[DFT (r2SCAN)] MgZn₂O₃ in Cm: theoretical bandgap = 2.0 eV [expt.: MgZn2O3 (alloy, P63mc): band gap = 3.99 eV (film, optical transmission)]
[DFT (r2SCAN)] natrite (disodium carbonate): d_min(Na–first shell) = 2.267 Å, longest Na–neighbour distance in the first coordination sphere = 3.196 Å
[DFT (PBE)] Sc2GaAl3N6 in P-1: direction-averaged hole mass m_h (harmonic mean) = 0.367 m_e, relative energy taking the C2/m atomic ordering with 57% unlike-species pairs as zero = -25.36 meV atom⁻¹
[PW91] PbReO₃ in P6₃mc (remark: doubtful: it includes the strain energy of another functional's geometry): E_f = -1.1 eV per atom
[PBEsol+D3(BJ)] Li₆CSe in P6̄m2: theoretical bandgap = 0.0 eV
[DFT (PBEsol)] ScSr₂VO₆ in P4/mmm, at a pressure of 2 GPa: mean density of states in a window of roughly ±0.2 eV centred on E_F = 0.112 states/eV per atom
[GFN1-xTB (tight binding)] WMoS₂Se₂ in P6̄m2 (remark: doubtful: it relaxed to a cell whose proportions differ from the given one's by over 8%): elastic constant C13 = 11.81 GPa, elastic constant C33 = 78.08 GPa, elastic constant C44 = 9.33 GPa
[PET-OMat-S (machine-learned potential)] KCuMoN2 in P-4m2: volume per atom = 17 Å^3/atom